DFT results

* Be2CsI5 [C2, #5], neutral iodine monovacancy (V_I) (site 2 of 3), 32-atom supercell: DD-r²SCANH (remark: doubtful) calculated width of the largest electronic gap close to E_F 2.941 eV
* Ba2GeO2Te2 [P21/m, #11], neutral interstitial germanium (Ge_i), 28-atom supercell: DD-RSH-CAM (remark: doubtful) calculated width of the largest electronic gap close to E_F 0.729 eV
* HgGeF6 [R-3, #148], oxygen at the fluorine position (O_F), 1 out of 24: hybrid DFT (HSE06) calculated width of the largest electronic gap close to E_F 3.515 eV, calculated E_LUMO − E_HOMO 3.515 eV, cell spin magnetic moment 1 μB, maximum atom-resolved spin moment 0.857 μB
* Al4GaNAs4 [Cm, #8]: r²SCAN-L calculated width of the largest electronic gap close to E_F 0.791 eV, calculated E_LUMO − E_HOMO 0.791 eV
* cubic double perovskite TaAlSr2O6, lutetium at the strontium position (Lu_Sr), 1 out of 8: DFT (r2SCAN) calculated width of the largest electronic gap close to E_F 4.130 eV, calculated E_LUMO − E_HOMO 0.000 eV
* Cd4S3Se [P-4m2, #115]: vdW-DF-C09 calculated width of the largest electronic gap close to E_F 0.959 eV, calculated E_LUMO − E_HOMO 0.959 eV
* stannite CdCu2GeSe4: hybrid DFT (HSE06) (remark: doubtful: the k-mesh, or the interpolation on it, may be too coarse) calculated width of the largest electronic gap close to E_F 1.022 eV, calculated E_LUMO − E_HOMO 1.022 eV; vs measured: optical gap = 1.2 eV (taken as a direct gap, at 300 K, from a Tauc plot of absorption, on a single crystal)
* Na3NpO4 [Fmmm]: hybrid DFT (HSE06) (remark: doubtful) calculated width of the largest electronic gap close to E_F 2.961 eV
* Zn3CdSTe3 [Pm, #6], neutral sulfur-on-tellurium antisite (S_Te) (site 1 of 3), 32-atom supercell: hybrid DFT (HSE06) calculated width of the largest electronic gap close to E_F 1.676 eV, calculated E_LUMO − E_HOMO 1.676 eV
* InSb [P3m1]: hybrid DFT (HSE06) calculated width of the largest electronic gap close to E_F 0.334 eV, calculated E_LUMO − E_HOMO 0.334 eV; vs measured: InSb (F-43m): band gap = 0.16 eV
* CdSnSiO5 [C2/c], Al substituting for Si, 1 in 4: HISS calculated width of the largest electronic gap close to E_F 3.019 eV, calculated E_LUMO − E_HOMO 2.071 eV, cell spin magnetic moment 1 μB, maximum atom-resolved spin moment 0.432 μB
* Al4Sc4SO11 [P1, #1], far configuration: hybrid DFT (HSE06) calculated width of the largest electronic gap close to E_F 5.501 eV, calculated E_LUMO − E_HOMO 5.501 eV, E(pair) − E(isolated defects) -0.567 eV
* FeLa2BaS5 [I4/mcm, #140]: DFT (r2SCAN) calculated width of the largest electronic gap close to E_F 0.276 eV, calculated E_LUMO − E_HOMO 0.077 eV
* FeSrO6I [P312, #149], neutral interstitial iodine (I_i), 27-atom supercell: AM05+U (remark: not the ground state) calculated width of the largest electronic gap close to E_F 0.634 eV, calculated E_LUMO − E_HOMO 0.146 eV
* Al5Ga3As8 [Pm, #6]: DFT (LDA) calculated width of the largest electronic gap close to E_F 1.143 eV, calculated E_LUMO − E_HOMO 1.143 eV
* TiZr2GeO8 [C2/m, #12], neutral oxygen monovacancy (V_O) (next to 1 Ge and 2 Zr), 36-atom supercell: DD-RSH-CAM calculated width of the largest electronic gap close to E_F 4.083 eV, calculated E_LUMO − E_HOMO 4.083 eV